compound	space group	system	functional	remark	result	observed
Sr2PbZrO6	P21/c	at 300 K	r2SCAN	-	κ_lat (a axis) 3.9 W/(m·K); κ_ph ∥ b 3.7 W/(m·K); c-axis phonon thermal conductivity k_ph 4.0 W/(m·K)	-
fluorite-type UN2	-	-	r2SCAN	-	α_e 0.592; polaron binding energy for electrons 43 meV; m*_pol (electron) 1.0 m_e; hole Fröhlich coupling constant 0.509; E_b (hole polaron) 37 meV; hole-polaron mass m_pol 1.1 m_e	-
Sc2Se3	C2/m	-	r2SCAN	-	largest ω_LO among the polar modes 312 cm^-1	-
ordered Mg0.2Cd0.8O	I4/m	free holes	HSE06+SOC	-	Seebeck coefficient at 300 K and a carrier concentration of 1e+18 cm⁻³ 721 uV/K; Seebeck coefficient at 300 K and a carrier concentration of 1e+19 cm⁻³ 523 uV/K; Seebeck coefficient at 300 K and a carrier concentration of 1e+20 cm⁻³ 327 uV/K; Seebeck coefficient at 300 K and a carrier concentration of 1e+21 cm⁻³ 150 uV/K	-
ZnHfF6	Fm-3m	free holes	r²SCAN+SOC	-	Seebeck coefficient at 300 K and a carrier concentration of 1e+18 cm⁻³ 752 uV/K; Seebeck coefficient at 300 K and a carrier concentration of 1e+19 cm⁻³ 553 uV/K; Seebeck coefficient at 300 K and a carrier concentration of 1e+20 cm⁻³ 357 uV/K; Seebeck coefficient at 300 K and a carrier concentration of 1e+21 cm⁻³ 170 uV/K	-
Rb2C6O4Br2·2H2O	P21/c	electrons	r²SCAN+SOC	The undoped crystal's own electrons and holes change the coefficient by 10 μV/K or more up to 10¹⁸ per cm³ at 900 K, and the second set's often at heavier doping and lower temperature too. Those values hang on the gap, and on giving electrons and holes the same relaxation time. r2SCAN usually makes a gap too narrow. HSE06 gives these bands a gap of 2.29 eV; The electrons are so heavy that they may hop rather than move in bands, which the calculation assumes	Seebeck coefficient at 300 K and a carrier concentration of 1e+18 cm⁻³ -745 uV/K; Seebeck coefficient at 300 K and a carrier concentration of 1e+19 cm⁻³ -547 uV/K; Seebeck coefficient at 300 K and a carrier concentration of 1e+20 cm⁻³ -347 uV/K; Seebeck coefficient at 300 K and a carrier concentration of 1e+21 cm⁻³ -140 uV/K	-
BaGa2Se4	Cccm	free holes	HSE06+SOC	-	peak τ-scaled power factor σS²/τ at 300 K under the constraint abs(S) ≥ 100 μV K⁻¹ 8.6 ×10¹⁰ W/(m K² s)	-
Ho6MnTe2	P-62m	-	r²SCAN+rVV10	-	upper limit of the phonon spectrum 216 cm^-1; arithmetic mean of the phonon frequencies 101 cm^-1; Debye temperature θ_D from the average phonon frequency 194 K; max. phononic bandgap width 56 cm^-1; vibrational energy at 0 K 18.8 meV/atom; c_V(298 K) 0.169 J/g·K	-
CaP2	P2_1/c	free holes	HSE06+SOC	-	Seebeck coefficient at 600 K and a carrier concentration of 1e+18 cm⁻³ 561 uV/K; Seebeck coefficient at 600 K and a carrier concentration of 1e+19 cm⁻³ 364 uV/K; Seebeck coefficient at 600 K and a carrier concentration of 1e+20 cm⁻³ 180 uV/K; Seebeck coefficient at 600 K and a carrier concentration of 1e+21 cm⁻³ 66 uV/K	-
La2CoCrO6	R-3	-	r²SCAN+U	-	magnetic moment 0.30 Bohr magnetons per atom	-
La2CoMnO6	R-3	-	HSE06	-	high-frequency dielectric constant 5.93; real part of the refractive index 2.44; optical birefringence 0.046; R (below E_g) 0.175; electronic part of the polarisability (α_el) 17.5 Å³ per formula unit	La2CoMnO6 (monoclinic double perovskite, P21/c): electronic permittivity = 3.84 (ceramic, 300 K, infrared reflectivity)
ordered BeTe0.5S0.5	I-42d	free holes	r²SCAN+SOC	-	peak τ-scaled power factor σS²/τ at 300 K under the constraint abs(S) ≥ 100 μV K⁻¹ 6.8 ×10¹⁰ W/(m K² s)	-
2H-LiNbS2	P6_3/mmc	electron carriers	HSE06+SOC	-	Seebeck coefficient at 600 K and a carrier concentration of 1e+18 cm⁻³ -670 uV/K; Seebeck coefficient at 600 K and a carrier concentration of 1e+19 cm⁻³ -473 uV/K; Seebeck coefficient at 600 K and a carrier concentration of 1e+20 cm⁻³ -279 uV/K; Seebeck coefficient at 600 K and a carrier concentration of 1e+21 cm⁻³ -116 uV/K	-
ordered Sr0.625Ca0.375Te	R-3m	-	r²SCAN+rVV10	-	mean on-site force constant Φ_ii of Sr 68 N/m; mean on-site force constant Φ_ii of Ca 56 N/m; mean on-site force constant Φ_ii of Te 69 N/m	-
Sr4CuZnW2O12	P4/m	-	r2SCAN	-	mean atomic volume 12.4 Å³/atom	-
LaSb3O9	Cmcm	-	r2SCAN	-	percent change in lattice parameter a per 1% change in volume 0.35; axial strain ε_b (%) at a volume strain of 1% 0.36; percentage change in lattice constant c for a volume change of 1% 0.29	-